At the PBE level, FeCoPt in I4mm shows a theoretical electronic band gap of 0.00 eV.
According to HSE06@PBE, SnWO5 in Cc has a theoretical electronic band gap of 3.47 eV.
At the HSE06+D3(BJ) level, rocksalt MgSe shows a theoretical electronic band gap of 2.70 eV. Experimentally, MgSe (zincblende, F-43m) has a band gap of 4.0 eV.
According to LDA, Y2InGaSe6 in P-6m2 has a theoretical electronic band gap of 0.00 eV.
According to optB88-vdW, Ga2AlP2As in P3m1 (constrained to the In2AlP2As lattice) has a theoretical electronic band gap of 0.00 eV.
At the HSE06 level, 2H-WSe2 (at 3 gigapascals) shows a theoretical electronic band gap of 1.14 eV. In experiments on WSe2 (P63/mmc), the band gap is 1.2 eV (n-type).
According to PBE, marcasite-type OsP2 in Pnnm has a theoretical electronic band gap of 0.76 eV. Experiment gives it a band gap of 1.13 eV (powder, 298 K, diffuse reflectance).
According to rev-vdW-DF2, Al2B2N3P in Pmm2 (at 2 GPa) has a theoretical electronic band gap of 1.39 eV.
According to HSEsol, alpha-NaOH (uniaxially strained by -1.5% along [100], zero transverse strain) has a theoretical electronic band gap of 4.44 eV.
At the PBEsol level, elpasolite Rb2KInF6 ((001) biaxial strain, ε = +2.4%) shows a theoretical electronic band gap of 5.28 eV.
At the PBE level, Mg2CdZnO4 in P3m1 (P3m1-ordered, unlike-pair fraction 10%) shows a theoretical electronic band gap of 0.70 eV.
According to PBE+D3(BJ), InGa3Te4 in P3m1 (+1.5% biaxial strain in the (0001) plane) has a theoretical electronic band gap of 0.00 eV.
At the HSE06 level, Sn4Ge2Se3Te3 in P2/m (at 8 gigapascals) shows a theoretical electronic band gap of 0.00 eV.
According to HSE06, a nanosheet of GaS has a theoretical electronic band gap of 3.38 eV.
According to PBEsol, CdHg2ZnS4 in Amm2 has a theoretical electronic band gap of 0.28 eV.
At the HSE06 level, Ba2ZrTiO6 in P4/mmm (+2% uniaxial strain along [001]) shows a theoretical electronic band gap of 3.66 eV. Experiment gives unstrained Ba2ZrTiO6 (alloy, Pm-3m) a band gap of 3.3 eV (diffuse reflectance).
According to PBE+D3(BJ), Al2PAs in R3m (ε_biax = -3.6% in the (11-20) plane, all other strains zero) has a theoretical electronic band gap of 0.94 eV.
According to HSE06, Li2Al2Se3Te in C2 has a theoretical electronic band gap of 3.52 eV.
At the PBE level, AlB2 in P6/mmm shows a theoretical electronic band gap of 0.00 eV.
At the r²SCAN level, 3C-SiC in F-43m (+2% biaxial strain in the (111) plane) shows a theoretical electronic band gap of 1.63 eV. When unstrained SiC (zincblende, F-43m) is measured, the band gap is 2.42 eV (300 K, indirect).
According to HSE06@PBE, a nanosheet of Hf4Se3S5 (both in-plane lattice constants changed by -1.2%) has a theoretical electronic band gap of 1.33 eV.
At the PBEsol level, LiNbCl6 in R-3 (-0.8% uniaxial strain along [0001]) shows a theoretical electronic band gap of 2.02 eV.
According to PBEsol, a sheet of BiSc5Se2Te7 has a theoretical electronic band gap of 0.48 eV.
At the PBEsol0 level, Ba3ZrTi2O9 in P4/mmm ((001) biaxial strain, ε = -1.2%) shows a theoretical electronic band gap of 4.01 eV.
At the r²SCAN level, GeSi3O8 in Fmm2 shows a theoretical electronic band gap of 5.50 eV.
According to HSE06, BaTiO3 in Pm-3m (constrained to the PbTiO3 lattice) has a theoretical electronic band gap of 3.32 eV. Experiment gives unstrained BaTiO3 (Pm-3m) a band gap of 3.41 eV (thermal gap from high-temperature equilibrium conductivity (above 600 C), conductivity minimum vs PO2).
According to HSE06@PBE, body-centered tetragonal ZnO (at 1.5 gigapascals) has a theoretical electronic band gap of 2.62 eV. When ZnO (phase not stated) at ambient pressure is measured, the band gap is 3.37 eV (direct, bulk, approximate).
At the HSE06 level, zincblende BP in F-43m shows a theoretical electronic band gap of 2.02 eV. In experiments on BP (F-43m), the band gap is 2.1 eV.
At the LDA level, TlScS2 in P63/mmc (+2% biaxial strain in the (0001) plane) shows a theoretical electronic band gap of 0.59 eV. Experimentally, unstrained TlScS2 (P63/mmc) has a band gap of 1.51 eV (optical).
According to PBEsol, Pb2HfTaO6 in P4/mmm (+0.5% biaxial strain in the (001) plane) has a theoretical electronic band gap of 0.00 eV.
According to HSE06, benitoite-type BaZrSi3O9 (ε_biax = -4.5% in the (0001) plane, all other strains zero) has a theoretical electronic band gap of 7.00 eV.
At the B3LYP level, half-Heusler TiCoSb (at 4 gigapascals) shows a theoretical electronic band gap of 2.00 eV.